DFT (PBE) run on orthorhombic barium plumbate finished: a-axis lattice constant = 6.132 Å, unit-cell parameter b = 8.678 Å, c lattice constant = 6.218 Å, calculated density = 7.879 g/cm³, avg. NN distance rNN = 2.312 Å, shortest O–neighbor distance in the first coordination shell = 2.212 Å; vs lab value: a = 6.007, b = 8.476, c = 6.063 Å (diffraction, on the paper's own axes); BaPbO3 (perovskite type): density 8.352 g/cm³ (X-ray cell volume)
DFT (PBE) run on Nb2NiC2 in P4/mbm finished: volume per atom = 10.8 Å³/atom